Computed values

| Formula | Symmetry | System | Functional | Remark | Calculated band-gap energy [eV] | measured |
|---|---|---|---|---|---|---|
| Ag1 Cu1 Hf1 | P4/nmm, No. 129 | - | TM | - | 0.00 | - |
| Sr4MgTe5 | R-3m | - | r²SCAN | - | 2.09 | - |
| Ga1 Hf1 Ir1 Mg1 | F$\bar{4}$3m, No. 216 | - | PBEsol | - | 0.00 | - |
| BaCaAuSb | F-43m | - | PBEsol | - | 0.45 | - |
| In1 Pb1 | Fddd, No. 70 | - | HSE06 | - | 0.00 | In1 Pb1 (phase not stated): band gap 0 eV (a metal, no gap) |
| AgGaI4 | I-4 | - | evGW0@r²SCAN | - | 4.52 | - |
| Ti2WC2Si | P63mc | - | rSCAN | - | 0.00 | - |
| ordered CdBeS$_{1.5}$Se$_{0.5}$ | Amm2, No. 38 | - | CAM-B3LYP | - | 5.26 | - |
| cubic cadmium peroxide | - | -1.2% biaxial strain in the (110) plane | r²SCANh+SOC | - | 2.82 | - |
| Hf1 In1 S1 Se1 | R3m, No. 160 | - | HSE06 | - | 0.00 | - |
| Ag1 Li1 Se3 Si1 Te1 Zn1 | P1, No. 1 | - | GW (G0W0 from HSE06) | - | 2.23 | - |
| Al2 Ru7 | P$\bar{3}$m1, No. 164 | - | HSE06 | - | 0.00 | - |
| In3Al2As3Sb2 | R3m | -1.5% biaxial strain in the (10-10) plane | HSE06 | - | 0.20 | - |
| ordered Mg$_{0.5}$Zn$_{0.5}$ThN$_2$ | Pmm2, No. 25 | - | HSE06 | - | 1.52 | - |
| SrCu2SiSe2Te2 | C2 | - | HSE06 | - | 1.71 | - |
| Cu1 Pd2 Sn4 | R$\bar{3}$m, No. 166 | +0.8% biaxial strain in the (10-10) plane | HSE06 | - | 0.00 | - |
| ordered LaAgZn$_{0.5}$Hg$_{0.5}$Ga$_2$ | C222, No. 21 | - | HSE06 | - | 0.00 | - |
| Cu3 Ni1 | C2/m, No. 12 | - | HSE06 | - | 0.00 | Cu0.75Ni0.25 (alloy, Fm-3m): band gap 0 eV (metallic, no gap) |
| AlB3P2As2 | P3m1 | +2% biaxial strain in the (0001) plane | HSEsol | doubtful | 0.20 | - |
| cubic Ti$_3$Sb | - | - | HSE06 | - | 0.00 | band gap 0 eV (a metal, no gap) |
| Au1 Ni2 Si1 | I4/mcm, No. 140 | - | optB86b-vdW | - | 0.00 | - |
| Al2 S1 Si1 | I$\bar{4}$2d, No. 122 | - | HSE06 | - | 1.78 | - |
| ordered Mg$_{0.5}$Cd$_{0.5}$S$_{0.75}$Se$_{0.25}$ | P3m1, No. 156 | - | DD-PBE0 | - | 2.78 | - |
| Al2 Ga1 N3 | Imm2, No. 44 | - | DD-r²SCANH | - | 5.29 | Al2 Ga1 N3 (alloy, P63mc): band gap 4.87 eV (film, optical transmittance and reflectance) |